DFT results

Compound & Symmetry & System & Theory & Remark & Result & observed \\
\hline
monoclinic (P21/c) HfO2 with N on 3.12% of the anion sites and F on 3.12% of the anion sites & - & stress-free, Hf32O60N2F2 cell & HSE06 & not checked against measurements & theoretical band gap (counting any defect levels) 5.42 eV & - \\
ZrO₂ (polar orthorhombic, Pca2_1) co-doped with Ga on 6.25% and Sc on 6.25% of cation sites, with charge-compensating vacancies on 3.12% of the O sublattice & - & no applied stress, one SQS realization with cell contents Zr₂₈Ga₂Sc₂O₆₂ & HSE06 & not checked against measurements; the polar phase is strongly distorted & theoretical band gap (counting any defect levels) 5.43 eV & - \\
single layer of SnS-type SnTe & - & structure relaxed starting from a polar configuration & r²SCAN+rVV10 & not checked against measurements & theoretical band gap 0.92 eV & - \\
CdTiO₃ (cadmium metatitanate) & Pna2₁ & - & HSE06 on r²SCAN+rVV10 geometries & - & theoretical band gap 3.96 eV & CdTiO3 (Pnma): band gap = 2.8 eV (powder, diffuse reflectance) \\
TiO₂ (structure type: anatase) & - & (001) epilayer with 0% biaxial strain, sp. gr. I41/amd & DD-PBE0 on r²SCAN+rVV10 geometries & not checked against measurements & theoretical band gap 3.50 eV & - \\
polar orthorhombic (Pca21) ZrO₂ with Cd on 6.25% of the cation sites and compensating vacancies on 3.12% of the O sites & - & no applied stress, one SQS realization with cell contents Zr₃₀Cd₂O₆₂ & HSE06 & not checked against measurements & theoretical band gap (counting any defect levels) 4.69 eV & - \\
lutetium and niobium co-doped tetragonal-phase HfO₂ (P42/nmc), at 12.5% and 12.5% of cation sites, respectively & - & no applied stress, one SQS realization with cell contents Hf₂₄Lu₄Nb₄O₆₄ & r2SCAN & not checked against measurements & theoretical band gap (counting any defect levels) 3.56 eV & - \\
polar o-ZrO₂ co-doped on the cation sublattice with Al (3.12%) and Ta (3.12%) & - & no applied stress, one SQS realization with cell contents Zr₃₀AlTaO₆₄ & HSE06 on r²SCAN+rVV10 geometries & not checked against measurements & theoretical band gap (counting any defect levels) 5.19 eV & - \\